Crystal, Symmetry, Functional, Remark, Formation energy [eV per atom], experimental value
NbPd3Zn2, P4/mmm, DFT-r2SCAN, -, -0.51, -
TbNaO2, "R-3m, #166", DFT-r2SCAN, -, -3.09, -
ordered TiFeIrAl0.5Ga0.5, "P-4m2, #115", TPSS, doubtful: it includes the strain energy of another functional's geometry, -0.75, -
IrCo2Ni2Al5, R3m, DFT-r2SCAN, doubtful: it includes the strain energy of another functional's geometry, -0.72, -
MoK2F6, "P-3m1, #164", DFT-PBEsol, -, -2.69, -
IrFeLaAsP, "C222, #21", PET-OMat-S (machine-learned potential), -, -0.81, -
In2AuNi2Pd, "Cmmm, #65", TPSS, doubtful: it includes the strain energy of another functional's geometry, -0.06, -
Zr3Pb4O10, "I4/mmm, #139", DFT-HSE06, -, -2.33, -
NaKFrSb, "P-3m1, #164", DFT-HSE06, -, -0.46, -
SrPbF6, R-3, DFT-PBEsol, -, -2.67, -
TlSr3, "P4/mmm, #123", r2SCAN+D3(BJ), doubtful: it includes the strain energy of another functional's geometry, -0.28, -
Nb3CrAl2B2, P3m1, MS0, -, -0.27, -
Mg4TiSnO8, P-1, DFT-PBEsol, -, -2.59, -
BiLa4Te3, "Cmmm, #65", PET-MAD-S 1.6 (machine-learned potential), -, -1.73, -
Nb4FeIr3, I4/mmm, DFT-PBEsol, -, -0.36, -
Al3Ga3P4Sb2, "P3m1, #156", r2SCAN+rVV10, doubtful: it includes the strain energy of another functional's geometry, -0.37, -
Al2TiN3, Cmmm, r2SCAN+SOC, -, -1.47, -
Ga2AsTe, "P6_3/mmc, #194", MS0, -, -0.10, -
Zr2Se5S, Pm, GAM, doubtful: it includes the strain energy of another functional's geometry, -0.69, -
Ti2UO6, "C2/m, #12", DFT-PBEsol, -, -3.19, "formation enthalpy -2978 kJ/mol (for the composition U₀.₉₇Ti₂.₀₃O₆, at 298 K, by oxide melt solution calorimetry)"
Cu2CdSrAs2, "P-3m1, #164", SCAN, doubtful: it includes the strain energy of another functional's geometry, -0.46, -
MoSbF6, P-3, DFT (LDA), not the ground state; doubtful: it includes the strain energy of another functional's geometry, -2.32, -
InSbSe4, "C2/m, #12", rev-vdW-DF2, doubtful: it includes the strain energy of another functional's geometry, -0.20, -
Bi2Sb2Se3, "R-3m, #166", r2SCAN+D3(BJ), -, -0.30, -